Simulation summary

We ran DFT (PBEsol) on ThIn2F6 in P-62m and found that its cell volume per atom is 16.9 Å3/atom. When ordered LaIn0.5Ga0.5O3 in R-3 is calculated with RS-DDH, the computed energy band gap is 5.47 eV. We ran PET-OMat-S (machine-learned potential) on β-tellurium trioxide (uniaxial [0001] strain of -1.6%) and found that its cell volume per atom is 12.1 Å3/atom. Experiment gives unstrained TeO3 (R-3c) a volume of 11.35 Å³/atom (diffraction). We ran PET-OMat-S (machine-learned potential) on Pt3Au6Zn2Hg in Cmm2 and found that its cell volume per atom is 17.0 Å3/atom. We ran PET-OMAD-S (machine-learned potential) on barium lead telluride (BaPb3Te4) in Cmmm (remark: without LO-TO splitting) and found that its highest-frequency Γ mode without LO–TO splitting is 112 cm^-1. We ran DFT (r2SCAN) on molybdenum silicide (Mo2Si) in P-31m and found that its lowest Γ-point phonon frequency excluding acoustic modes (imaginary reported as negative) is 11.95 cm^-1. When RbBa2SbO in P4/mmm is calculated with SCAN, the cell volume per atom is 32.0 Å3/atom. When InAl5As3Sb3 in P3m1 is calculated with HISS, the computed lowest direct bandgap is 1.450 eV. When zirconium tin oxide (ZrSnO4) in I-4m2 (+2.4% (001) biaxial strain) is calculated with rigid-ion Morse (force field) (remark: without LO-TO splitting), the highest-frequency Γ mode without LO–TO splitting is 787 cm^-1. When zinc-blende Si0.5Ge0.5 (uniaxial [110] strain of +0.75%) is calculated with SevenNet-l3i5 (machine-learned potential), the E_strained − E_unstrained is 0.406 meV/atom and the uniaxial tensile stress (negative in compression) is 0.790 GPa. We ran DFT (PBEsol) on ordered TaW0.5Mo0.5P2 in Amm2 and found that its density of states within about 0.2 eV of the Fermi energy is 0.368 states/eV per atom, its Hill shear modulus is 142.4 GPa, its Hill Young's modulus EH is 354.2 GPa, its polycrystalline Poisson's ratio ν (Hill average) is 0.244, its polycrystalline P-wave velocity is 6.259 km s⁻¹ and its aggregate shear-wave velocity VS is 3.642 km s⁻¹. When cubic titanium carbide (uniaxial [111] strain of +2%) is calculated with HISS, the density of states within about 0.2 eV of the Fermi energy is 0.085 states/eV per atom, the E_strained − E_unstrained is 6.460 meV/atom and the uniaxial tensile stress (negative in compression) is 10.68 GPa. We ran PET-OMat-S (machine-learned potential) on Ba3SrZn2As2Sb2 in Pm (remark: without LO-TO splitting) and found that its highest-frequency Γ mode without LO–TO splitting is 239 cm^-1. We ran DFT (PBEsol) on intermetallic Au3Cu in I4/mmm (under biaxial strain of +2.4% in the (100) plane, other dimensions fixed) and found that its lowest Γ-point phonon frequency excluding acoustic modes (imaginary reported as negative) is 66.88 cm^-1. We ran evGW@r2SCAN on ordered In0.2Al0.8P in Imm2 (sheared by +6.75% between the [100] and [001] axes) and found that its computed energy band gap is 2.01 eV. We ran hybrid DFT (HSE06) on Hf5Zn in P-62m and found that its computed energy band gap is 0.00 eV.